Computed values

Al<sub>2</sub>BP<sub>3</sub> (space group I-4m2) (+0.5% [100] uniaxial strain) was studied in PBEsol (remark: without LO-TO splitting), where its highest zone-center phonon equals 638 cm⁻¹. fluorite CdF2 (space group Fm-3m) (+0.8% biaxial strain in the (001) plane) was studied in PBEsol (remark: without LO-TO splitting), where its highest zone-center phonon equals 309 cm⁻¹. In experiments on unstrained CdF2 (Fm-3m), the highest zone-centre phonon is 315 cm⁻¹ (300 K, Raman scattering). Within PBEsol, rock-salt HfC (space group Fm-3m) (remark: without LO-TO splitting) is found to have a highest zone-center phonon of 450 cm⁻¹. wurtzite ZnS (space group P63mc) (-0.5% uniaxial strain along [0001]) was studied in PET-OMat-S (machine-learned potential) (remark: without LO-TO splitting), where its highest zone-center phonon equals 326 cm⁻¹. When unstrained ZnS (F-43m) is measured, the highest zone-centre phonon is 277 cm⁻¹ (Raman scattering at room temperature).